formula & lab value & method & volume [Å³/atom] \\
\hline
hexagonal CdS & volume = 25.12 Å³/atom (diffraction) & DFT-PBEsol & 24.6 \\